tetragonal AlInAsP in P4̄m2 / SCAN / calculated band-gap energy: 1.35 eV
CaMg2NAs in P4/mmm / hybrid DFT (HSE06) / calculated band-gap energy: 0.62 eV
trigonal Cd₂MgSe₃ in P3̄m1 / M05 / calculated band-gap energy: 1.92 eV
monoclinic SrGe₂P₂ in C2/m / DFT (LDA) / calculated band-gap energy: 0.00 eV
Si3CSn2 in Imm2 / mBEEF / calculated band-gap energy: 0.00 eV
monoclinic GeSi₇ in Cm, keeping the SnSi₇ lattice / DFT (r2SCAN) / calculated band-gap energy: 0.82 eV
orthorhombic Ti₂HfGeO₈ in Imm2 / hybrid DFT (HSE06) / calculated band-gap energy: 3.26 eV
Na3In3SeS5 in P31m, at 2 GPa / hybrid DFT (HSE06) / calculated band-gap energy: 2.91 eV
rhombohedral KIO₃ in R3m / DD-RSH-CAM / calculated band-gap energy: 5.29 eV [measured: KIO3 (P1): optical gap = 4.02 eV (single crystal, 298 K, optical absorption edge)]
orthorhombic Pb₃BaS₄ in Cmmm / DSH / calculated band-gap energy: 1.44 eV
Be3MgSeTe3 in R3m, -0.8% uniaxial strain along [0001] / hybrid DFT (HSE06) / calculated band-gap energy: 2.27 eV
bismuthinite (Bi₂S₃), +1.5% (100) biaxial strain / sX-LDA / calculated band-gap energy: 1.68 eV [measured: unstrained Bi2S3 (Pnma): band gap = 1.3 eV (direct)]
Ca3Ag2 in Immm / hybrid DFT (HSE06) / calculated band-gap energy: 0.00 eV
In2S3 in C2/m, +1% biaxial strain in the (001) plane / DFT (LDA) / calculated band-gap energy: 0.77 eV [measured: unstrained In2S3 (β, I41/amd): band gap = 2.1 eV (indirect)]
monoclinic Sn₄Se₃S₅ in Cm / HSE06+D3(BJ) / calculated band-gap energy: 1.69 eV [measured: SnS1.25Se0.75 (alloy, P-3m1): optical gap = 1.71 eV (300 K, piezoreflectance)]
Rb2CdF4 in I4/mmm, +1.6% biaxial strain in the (001) plane, other dimensions held / DFT-PBEsol / calculated band-gap energy: 3.87 eV
LaAgOSe in P4/nmm, -2% uniaxial strain along [001] / DD-RSH-CAM+SOC / calculated band-gap energy: 2.47 eV
monoclinic TiCs₂F₄Cl₂ in C2/m, pressure: 1 GPa / hybrid DFT (HSE06) / calculated band-gap energy: 4.90 eV
orthorhombic perovskite NbKO₃ / evGW0@r2SCAN / calculated band-gap energy: 3.69 eV
NiAs-type ScTe, +2% uniaxial deformation along [11̄00] / v2-sregTM / calculated band-gap energy: 0.00 eV
SiGe in P-4m2, +1% uniaxial strain along [100] / GFN1-xTB (tight binding) (remark: doubtful: the gap is so narrow that the bands may be crossed or inverted) / calculated band-gap energy: 0.10 eV [measured: Si0.5Ge0.5 (alloy, amorphous): optical gap = 1.43 eV (film, hydrogenated a-Si,Ge:H, about 50 at.% Ge, magnetron sputtered, Tauc plot)]
trigonal Al₃InP₄ in P3m1, strained +6.75% in shear between [0001] and [11̄00] / hybrid DFT (HSE06) / calculated band-gap energy: 2.06 eV
YGaAl2N4 in Pmm2, on the lattice of ScGaAl2N4 / DFT (r2SCAN) / calculated band-gap energy: 2.11 eV
orthorhombic CoCu₃ in Pmmm / DFT-PBEsol / calculated band-gap energy: 0.00 eV
tetragonal La₂GeMoO₈ in I4̄ / mBJ / calculated band-gap energy: 3.15 eV
tetragonal Al₂CaS₄ in I422 / hybrid DFT (HSE06) / calculated band-gap energy: 4.66 eV [measured: Al2CaS4 (Fddd): band gap = 4.63 eV (single crystal, 300 K, optical energy gap)]
AgCu2I4 in P-42m, +2.4% biaxial strain in the (001) plane / DFT-PBEsol / calculated band-gap energy: 0.00 eV
orthorhombic Al₃GaInP₅ in Imm2, -0.5% (001) biaxial strain / HISS / calculated band-gap energy: 2.49 eV
orthorhombic Na₂AgRbSeS in Imm2, keeping the RbKNa₂SeS lattice / hybrid DFT (HSE06) / calculated band-gap energy: 1.46 eV
tetragonal Rh₄RuFeTi₆ in I4/mmm / hybrid DFT (HSE06) / calculated band-gap energy: 0.00 eV
orthorhombic AuZnRhSc in Pmmm / hybrid DFT (HSE06) / calculated band-gap energy: 0.00 eV
trigonal Hf₃ScN₂S₂ in P3m1 / DFT-PBEsol / calculated band-gap energy: 0.00 eV